| compound | space group | system | experiment | method | remark | computed band gap [eV] |
|---|---|---|---|---|---|---|
| CuPN2 | I-42d | - | - | DFT (PBEsol) | - | 1.8 |
| TaHf2S3Se3 | Cm | - | - | HSE06 hybrid DFT | - | 0.0 |
| rubidium manganese trichloride | P4/mbm | FM configuration | - | DFT (PBEsol) | - | 0.8 |
| tetragonal calcium titanate | - | -1.5% [001] uniaxial strain | unstrained CaTiO3 (Pnma): band gap = 3.6 eV (approximate) | r2SCAN meta-GGA | - | 2.7 |
| Ti3W3Al2C4 | P3m1 | - | - | LAK | - | 0.0 |
| W8Re | I4/mmm | - | - | HSE06 hybrid DFT | - | 0.0 |
| HfCo₂Sn | P4₂/mmc | spin-paired calculation | - | r2SCAN meta-GGA | - | 0.0 |
| BaCaAsH | P6₃mc | - | - | DD-RSH-CAM | - | 2.7 |
| Pt5LiAg2 | I4/mmm | - | - | vdW-DF3-opt2 | - | 0.0 |
| Sn₂Cd₂Se₃Te | C2/m | - | - | mTASK | - | 0.0 |
| Rb₂ZnHgF₆ | Fm3̄m | - | - | DFT (PBEsol) | doubtful | 1.5 |
| Rb2PdBrCl2I | Amm2 | - | - | revTPSS | - | 1.3 |
| double perovskite LiLa₂TaO₆ | - | - | - | DD-RSH-CAM | - | 6.9 |
| Pb4SnSe2Te3 | Imm2 | - | - | HSE06 hybrid DFT | - | 0.7 |
| Ta₅Mn₃ | P4/mmm | +0.75% [001] uniaxial strain | - | TM | - | 0.0 |
| VMo₃S₇Se | P3m1 | - | - | DFT-LDA | - | 0.0 |
| NbSn₂S₆ | C2/m | -1.5% [001] uniaxial strain | - | HSE06+D3(BJ) | - | 0.0 |
| SnMoTe₄ | Cm | - | - | rev-vdW-DF2 | - | 0.0 |
| erbium phosphate | I4₁/amd | - | - | HSE06 hybrid DFT | doubtful: the run may have ended in a false, metastable or unconverged electronic or spin state | 0.0 |
| MgTe | F-43m | at 1.5 GPa | MgTe (F-43m) at ambient pressure: band gap = 3.6 eV | HSE06 hybrid DFT | - | 3.4 |
| Pd3Zn2In | P4/mmm | - | - | rSCAN | - | 0.0 |
| K2MnCl4Br2 | I4/mmm | +2.4% uniaxial strain along [001], other dimensions held | - | evGW0@r²SCAN | - | 3.3 |
| Mg₄ZrTiO₈ | P1̄ | - | - | HSE06 hybrid DFT | - | 4.7 |
| Cu₂Al | I4/mmm | - | - | WC | - | 0.0 |